Simulation summary

Ga₂CuAgTe₂Se₂ (#5) by the study of doping limits (r²SCAN+rVV10, against HSE06's band edges) => n-type doping limit below the conduction band minimum 0.57 eV, E_pin(p-type) − E_VBM -0.10 eV, lesser of the p-type doping limit above EV and the n-type doping limit below EC -0.10 eV
SnIrNi (#194), (0001) surface plane, NM calculation by DFT-r2SCAN => surface energy σ 0.89 J/m2
La2O2(SO4) (C2/c) by DFT-HSE06 => static relative permittivity 15.0
Fe₄As₅Te₃ (#1) by DFT-r2SCAN => magnetic moment 0.00 μB per atom
Ca3VO4 (Pm-3m) by r²SCAN+U => incompressibility 127 GPa
NbMo3O11 (P21/c) by r²SCAN+rVV10 => formation energy from the elements -2.28 eV/atom
ScBiTe₃ (#160), neutral vacant Te site by r²SCAN+rVV10 => vacancy-induced change in total magnetic moment 0.00 μB
Sr3GaO (Imma), (121) surface by DFT-r2SCAN => electron work function 2.31 eV
CuCrO4 (P-1) by r²SCAN+U+rVV10 => formation energy from the elements -1.31 eV/atom
CuSrGe (#194) by DFT-r2SCAN => shear modulus of elasticity 28 GPa, elastic modulus (E) 72 GPa
ZnAlPS (R3m), Si on P's site by r²SCAN, against HSE06's band edges => Si acceptor level above the valence band maximum 1.11 eV, depth of the defect's deepest level from the nearer band edge 1.11 eV
NiTe₂ (#194) by DFT-r2SCAN => incompressibility 36 GPa; vs measured: NiTe2 (P-3m1): bulk modulus = 53.3 GPa (synchrotron powder XRD at room temperature)